Computed values

Compound & Space group & Case & Method & Remark & Result & measured \\
\hline
trigonal ordered Ge0.75Sn0.25 & P-3m1 & - & DFT (PBE) & without LO-TO splitting & highest-frequency Γ mode without LO–TO splitting 259 cm⁻¹ & - \\
anatase-type ZrO2 & I41/amd & - & DFT (LDA) & - & calculated E_g (direct) 4.096 eV & ZrO2 (monoclinic, P21/c): smallest direct gap 5.3 eV (electron energy loss spectroscopy) \\
tetragonal MoWO5 & I4mm & - & PET-OMat-S (machine-learned potential) & without LO-TO splitting & highest-frequency Γ mode without LO–TO splitting 936 cm⁻¹ & - \\
IrAsI & - & sheet, -1.5% biaxial strain in its plane & PET-OMat-S (machine-learned potential) & - & energy relative to the unstrained structure 4.070 meV/atom; mean normal membrane stress (tension positive) -1.014 N/m & - \\
WReS4 & P-6m2 & at 6 GPa & rev-vdW-DF2 & - & relative volume variation -8.973 % & - \\
rock-salt AgCl & Fm-3m & - & HSE06@PBE & - & calculated energy gap 2.4 eV & band gap 3.2 eV (indirect) \\
tetragonal AlTaO4 & I4_1md & on the lattice of VTaO4 & DFT (r2SCAN) & - & mean NN distance 1.936 Å; ⟨d⟩ from the Al site to its 6 NNs 1.985 Å & - \\
tetragonal LiAsO2 & P4mm & - & DFT (PBE) & - & calculated energy gap 1.3 eV & - \\
RuNi & R-3m & +0.75% biaxial strain in the (0001) plane & DFT (PBE) & - & lattice strain Δd/d_0 of the (0001) planes -0.442 % & - \\
matlockite (PbFCl) & P4/nmm & - & DFT (r2SCAN) & - & m.p. 774.8 K & melting point 874 K \\
WMoTe4 & - & sheet, +6% uniaxial strain along a shortest lattice vector & HSE03 & - & EA 4.0 eV & - \\
alpha-Ti3C2Si & - & +0.8% biaxial strain in the (0001) plane & DFT (PBEsol) & - & lattice strain Δd/d_0 of the (0001) planes -0.459 % & - \\
trigonal W3SnSSe7 & P3m1 & - & DFT (LDA) & doubtful: it includes the strain energy of another functional's geometry & ΔH_f -0.4 eV/atom & - \\
monoclinic ordered Sc0.5In0.25Ga0.25N & P2_1/m & -2.4% biaxial strain in the (001) plane & DFT (PBEsol) & - & mean in-plane stress σ_∥ (positive = tensile) -11.90 GPa & - \\
HfZr2TiO8 & Pm & +3% biaxial strain in the (001) plane, other dimensions held & DFT (PBE) & - & electron effective mass 1.36 m0 & - \\
tetragonal ordered FeS0.5Se0.5 & P4mm & - & SevenNet-l3i5 (machine-learned potential) & doubtful: it includes the strain energy of another functional's geometry & ΔH_f -0.4 eV/atom & - \\